DFT results

* Ga3Cs3Sb2AsH3 (#146): optB88-vdW compression modulus 27 GPa
* CuZnAs (P63mc), +2.4% biaxial strain in the (11-20) plane, other dimensions held: PET-MAD-S 1.6 (machine-learned potential) (remark: without LO-TO splitting) highest optical phonon frequency at Γ 218 cm^-1
* powellite (calcium molybdenum oxide), +0.5% (110) biaxial strain: HSE06 hybrid DFT theoretical smallest valence-to-conduction band gap at the same k-point 5.057 eV, E_strained − E_unstrained 0.276 meV atom⁻¹, average in-plane stress (tensile positive) 0.681 GPa; vs experimental value: unstrained CaMoO4 (tetragonal scheelite, I41/a): band gap = 3.79 eV (powder, UV-vis diffuse reflectance)
* ordered Ba0.5Sr0.5ICl (#160): HSE12 volume 38.7 Å^3/atom